| formula | symmetry | case | method | remark | result | experiment |
|---|---|---|---|---|---|---|
| BeHgMg2Se4 | R3m | - | PBEsol | - | hole mass (harmonic mean over directions) 0.281 m_e; shear modulus (Hill average) 15.75 GPa; Young's modulus (Hill average) 42.92 GPa; elastic constant C11 71.96 GPa; elastic constant C12 36.90 GPa | - |
| AgCu2AsO4 | Pmn21 | - | MACE-MPA-0 (machine-learned potential) | - | shear modulus (Hill average) 23.44 GPa; Young's modulus (Hill average) 63.41 GPa; Poisson's ratio (Hill average) 0.353; longitudinal speed of sound in a polycrystal 4.190 km/s; transverse speed of sound in a polycrystal 1.998 km/s; elastic Debye temperature 283.0 K | - |
| cubic tin(IV) oxide | Pa-3 | - | MS-PBEl | - | calculated band gap 1.04 eV | SnO2 (rutile, P42/mnm): band gap = 3.8 eV (powder, UV-vis-NIR diffuse reflectance) |
| SnSi7C8 | F-43m | - | GFN1-xTB (tight binding) | - | volume 11.5 Å³ per atom | - |
| Cd2SeTe | P3m1 | - | r²SCAN+D3(BJ) | without LO-TO splitting | highest zone-center phonon frequency 178 cm⁻¹ | - |
| KIrSe2 | P-3m1 | - | optB88-vdW | - | volume 23.6 Å³ per atom | - |
| Cd5SSeTe3 | R3m | - | Stillinger-Weber (force field) | - | volume 30.7 Å³ per atom | - |
| Pt2SeS | Fmmm | uniaxial [100] strain of -2.25% | LDA | - | energy relative to the unstrained cell 4.274 meV/atom; uniaxial stress, positive in tension -2.959 GPa | - |
| MoPt | Pmma | -1% uniaxial strain along [001] | r2SCAN | without LO-TO splitting | highest zone-center phonon frequency 228 cm⁻¹ | - |
| Hf2BSe | R3m | - | MACE-MPA-0 (machine-learned potential) | - | shear modulus (Hill average) 98.30 GPa; Young's modulus (Hill average) 246.6 GPa; elastic constant C11 311.5 GPa; elastic constant C12 117.2 GPa; elastic constant C13 97.13 GPa; elastic constant C33 266.8 GPa | - |
| rock-salt silver monochloride | Fm-3m | uniaxial [111] strain of +0.8% | r2SCAN | - | energy relative to the unstrained cell 0.070 meV/atom; uniaxial stress, positive in tension 0.132 GPa | - |
| kesterite Cu2ZnSnSe4 | I-4 | - | vdW-DF2 | - | lowest optical phonon at the zone centre (negative if imaginary) 53.78 cm⁻¹ | - |
| Hg4Te3Se | P-43m | - | Stillinger-Weber (force field) | - | volume 32.2 Å³ per atom | - |
| NiZn4Cu2 | I4/mmm | on the lattice of NiAu4Cu2 | PBEsol | - | density of states within about 0.2 eV of the Fermi level 0.360 states/eV per atom; largest spin moment on one atom 0.000 μB | - |
| cristobalite-type PNO | I212121 | - | AFQMC | - | cohesive energy 4.936 eV/atom | - |
| ZrRuNiZn | Pmmm | - | HSE06 | - | density of states within about 0.2 eV of the Fermi level 0.185 states/eV per atom; mean Fermi velocity 5.232 10⁵ m/s | - |
| BaCdSn2Se4 | C2/m | - | PET-OMat-S (machine-learned potential) | - | formation energy -0.82 eV per atom | - |
| Li2Ca4PNSe2 | I4/mmm | - | r2SCAN | doubtful: the cell and its end members may not have kept one structure | energy of mixing from LiCa2NSe and LiCa2PSe in the P4/mmm structure -16.64 meV/atom | - |
| L12 Fe3Ga | Pm-3m | - | HSE03 | - | volume 12.8 Å³ per atom | volume = 12.45 Å³/atom (diffraction) |
| Heusler MgNi2In | Fm-3m | - | r2SCAN | - | density of states within about 0.2 eV of the Fermi level 0.595 states/eV per atom; mean Fermi velocity 5.694 10⁵ m/s; Drude plasma energy (mean over directions) 6.642 eV; resistivity times mean free path, ρλ (mean over directions) 7.564 10⁻¹⁶ Ω m² | - |
| Ge2BiSbTe5 | R3m | - | rVV10 | - | shear modulus (Hill average) 14.50 GPa; Young's modulus (Hill average) 37.71 GPa; elastic constant C11 63.11 GPa; elastic constant C12 22.38 GPa; elastic constant C13 19.10 GPa; elastic constant C33 41.89 GPa | - |
| Au4SnSiBi4 | Pm | -0.75% biaxial strain in the (001) plane | LDA | - | density of states within about 0.2 eV of the Fermi level 0.468 states/eV per atom | - |
| 8H-carborundum | P63mc | -0.5% (0001) biaxial strain | HSE06 | - | calculated band gap 2.66 eV | unstrained SiC (8H, P63mc): band gap = 2.86 eV (indirect, exciton gap) |
| TaRuCoZn | F-43m | - | LAK | - | volume 14.2 Å³ per atom | - |
| Co2RuSi2 | I4/mmm | - | optB88-vdW | doubtful: it includes the strain energy of another functional's geometry | formation energy -0.06 eV per atom | - |
| VS2 (vanadium(IV) sulfide) | R-3m | - | r²SCAN+rVV10 | - | density of states within about 0.2 eV of the Fermi level 0.317 states/eV per atom; mean Fermi velocity 1.815 10⁵ m/s; spin polarisation near the Fermi level 48.45 %; largest spin moment on one atom 1.106 μB | - |
| Ti4GaSiN2 | P-6m2 | - | PBEsol | - | elastic constant C33 323.5 GPa; elastic constant C44 143.6 GPa; Poisson's ratio (Hill average) 0.239; longitudinal speed of sound in a polycrystal 7.936 km/s; transverse speed of sound in a polycrystal 4.649 km/s; elastic Debye temperature 663.9 K | - |
| Rb2PdO2 | Immm | - | PET-OMAD-S (machine-learned potential) | - | lowest optical phonon at the zone centre (negative if imaginary) 66.17 cm⁻¹; mean lattice thermal conductivity at 300 K 4.561 W/(m K); mean lattice thermal conductivity at 300 K with a single isotope of each element 4.633 W/(m K) | - |
| BaRuN | P42/mmc | - | HSE06 | - | density of states within about 0.2 eV of the Fermi level 0.360 states/eV per atom | - |
| ScMo5 | C2/m | +1.5% (001) biaxial strain | r2SCAN | - | volume 16.5 Å³ per atom | - |
| LuScS2F2 | Imma | - | PBEsol | - | mean electron effective mass 0.43 electron masses | - |
| CaIrFeGe2 | F222 | - | HSE06 | - | calculated band gap 0.00 eV | - |